Computed values

TiRh2Ge2 [I4/mmm, No. 139] (biaxially strained by +3% in the (001) plane) was studied in PET-OMat-S (machine-learned potential) (remark: without LO-TO splitting), where its highest phonon wavenumber at q = 0 (without LO–TO splitting) equals 313 cm⁻¹.
CuAl6Ge2 [P-62m] was studied in r2SCAN meta-GGA, where its volume per atom equals 16.3 A^3/atom.
Experiment gives unstrained LiBeAs (P4/nmm) a = 3.749, c = 6.219 Å (X-ray diffraction). Experiment gives unstrained LiBeAs (ZrSiS type, P4/nmm) a density of 3.41 g/cm³ (single crystal). Within DFT (PBEsol), LiBeAs [P4/nmm] (-1.5% biaxial strain in the (100) plane) is found to have a unit-cell parameter c of 6.060 angstrom, a ρ of 3.649 g cm⁻³, an average nearest-neighbor distance of 2.393 angstrom, a distance from arsenic to the closest atom in its first coordination shell of 2.295 angstrom, a longest As bond length in the first coordination shell of 2.320 angstrom and a (100) out-of-plane strain of 0.278 %.
Within DFT (PBEsol), BaSrMgB2O6 [Cm] is found to have a formation energy from the elements of -2.85 eV/atom.
Within vdW-DF-C09, K3ZnF6 [P-1, No. 2] is found to have a volume per atom of 16.2 A^3/atom.
Within MACE-MPA-0 (machine-learned potential), CaZn3SeTe3 [R3m, No. 160] (biaxially strained by +1.6% in the (0001) plane) is found to have a strain-induced change in total energy of 3.501 meV/atom and an average in-plane stress (tensile positive) of 1.086 GPa.
Within MS2, CoIr3Sb4TeSe3 [R3, No. 146] (remark: doubtful: it includes the strain energy of another functional's geometry) is found to have a formation energy from the elements of -0.43 eV/atom.
Within PET-OMat-S (machine-learned potential), Ga5N3As2 [R3m, No. 160] is found to have a volume per atom of 16.0 A^3/atom.
K2CaCl4 [C2/m, No. 12] was studied in DFT (PBEsol) (remark: doubtful), where its average electron effective mass equals 0.45 m_e.
CsRbH2I4 [I422] was studied in r2SCAN meta-GGA, where its volume per atom equals 40.8 A^3/atom.
Within TPSS, FrAgHgS2 [I-4m2, No. 119] is found to have a volume per atom of 27.7 A^3/atom.
Within DFT (PBEsol), MgZn2O3 [I4/mmm] (remark: without LO-TO splitting) is found to have a highest phonon wavenumber at q = 0 (without LO–TO splitting) of 514 cm⁻¹.
Within OFR2, BaTaP2 [R-3m] is found to have a formation energy from the elements of -0.87 eV/atom.
CsLiZrF6 [P312, No. 149] was studied in r2SCAN+D3(BJ)-ATM, where its min. optical phonon freq. at Γ (imag. as negative) equals 49.39 cm⁻¹, its average high-frequency dielectric constant equals 2.004, its long-wavelength index of refraction (isotropic average) equals 1.416 and its optical anisotropy Δn (ne − no) equals -0.001.
Within r2SCAN meta-GGA, TiNbWAl [P4mm, No. 99] is found to have a min. optical phonon freq. at Γ (imag. as negative) of 151.8 cm⁻¹.
Within AM05, CoPt2Al4 [R-3m, No. 166] is found to have a volume per atom of 14.5 A^3/atom.
Within vdW-DF-cx, SrCd2F6 [P-31m, No. 162] is found to have a single-crystal elastic constant C13 of 62.70 GPa, a single-crystal elastic constant C33 of 57.01 GPa, a single-crystal elastic constant C44 of 28.97 GPa, a Poisson's ratio (Voigt–Reuss–Hill average) of 0.379, a polycrystalline P-wave velocity of 4.265 km s⁻¹ and an isotropic aggregate VS of 1.881 km s⁻¹.
Within r2SCAN meta-GGA, FrNiH [Cmcm, No. 63] is found to have a formation energy from the elements of 0.11 eV/atom.
Within r2SCAN meta-GGA, half-Heusler TiPdSn is found to have a min. optical phonon freq. at Γ (imag. as negative) of 191.1 cm⁻¹.
CdPbTeO6 [P312, No. 149] (in the CdSnTeO6 lattice) was studied in DD-RSH-CAM, where its calculated lowest direct bandgap equals 4.284 eV.
Al4NAs3 [Amm2, No. 38] (+3% equibiaxial strain in (010), other strain components zero) was studied in DFT (PBEsol) (remark: doubtful: the average over energy may be far from the value at the Fermi level itself, and can even change the other way), where its electronic density of states near the Fermi level (within about 0.2 eV) equals 0.140 states/eV per atom.
RbBiO2 [C2/c, No. 15] was studied in DFT (PBEsol), where its average high-frequency dielectric constant equals 4.090 and its long-wavelength index of refraction (isotropic average) equals 2.022.
Within DFT (PBEsol), Ca2AgAuO4 [C2/m, No. 12] (remark: without LO-TO splitting) is found to have a highest phonon wavenumber at q = 0 (without LO–TO splitting) of 529 cm⁻¹.
ZrTaAu8 [Cmmm] was studied in DFT (PBEsol) (remark: without LO-TO splitting), where its highest phonon wavenumber at q = 0 (without LO–TO splitting) equals 219 cm⁻¹.